Calculated properties

According to r2SCAN, InGa₅P₂As₄ [P3m1, No. 156] has a lattice constant a of 3.991 Å, a lattice constant c of 19.83 Å, a density of 5.009 g/cm³ and a mean distance to the nearest neighbour of 2.430 Å.

At the HSE06+D3 level, C₁₄H₄S₁₂ [P1̄, No. 2] (uniaxial strain ε = +1% along [010]) shows a lattice constant a of 6.321 Å, a lattice constant b of 6.594 Å, a lattice constant c of 12.22 Å, a density of 1.895 g/cm³, a mean distance to the nearest neighbour of 1.432 Å and a shortest distance from C to its first shell of neighbours of 1.084 Å.

At the r²SCAN+rVV10 level, In₂ZrSe₃ [P2₁/m, No. 11] (-1.2% (010) biaxial strain) shows a lattice constant a of 8.055 Å, a lattice constant b of 3.877 Å, a lattice constant c of 10.32 Å, a density of 5.802 g/cm³, a mean distance to the nearest neighbour of 2.772 Å and a shortest distance from In to its first shell of neighbours of 2.933 Å.

According to r2SCAN, Au₈Ge [I4/mmm, No. 139] has a lattice constant a of 8.933 Å, a lattice constant c of 3.977 Å, a density of 17.25 g/cm³ and a mean distance to the nearest neighbour of 2.888 Å.

At the HSE06+D3 level, C₆H₆IP [P2₁/m, No. 11] shows a lattice constant a of 7.114 Å, a lattice constant b of 7.023 Å, a lattice constant c of 7.876 Å, a density of 1.997 g/cm³, a mean distance to the nearest neighbour of 1.247 Å and a β of the conventional cell of 94.22 °.

According to r2SCAN, Pt₃Ni₅Ge₃Si₅ [Cm, No. 8] has a lattice constant a of 10.70 Å, a lattice constant b of 6.952 Å, a lattice constant c of 7.934 Å, a density of 9.391 g/cm³, a mean distance to the nearest neighbour of 2.337 Å and a β of the conventional cell of 132.2 °.

Experiment gives CaZrO3 (perovskite type, Pnma) at ambient pressure a density of 4.621 g/cm³ (X-ray cell volume). Experiment gives CaZrO3 (perovskite, Pnma) a = 4.02 Å (on the paper's own axes). According to HSE06, orthorhombic calcium zirconium oxide [Pnma, No. 62] (at a pressure of 4 GPa) has a lattice constant a of 5.726 Å, a lattice constant b of 7.947 Å, a lattice constant c of 5.536 Å, a density of 4.728 g/cm³, a mean distance to the nearest neighbour of 2.127 Å and a shortest distance from O to its first shell of neighbours of 2.080 Å.

Measurements on MoN (P63mc) find a = 5.742, c = 5.619 Å (hexagonal delta, powder XRD). Measurements on MoN (phase not stated) find a density of 9180 kg/m³. According to PBEsol, delta-MoN [P63mc] has a lattice constant a of 5.684 Å, a lattice constant c of 5.620 Å, a density of 9.289 g/cm³ and a mean distance to the nearest neighbour of 2.131 Å.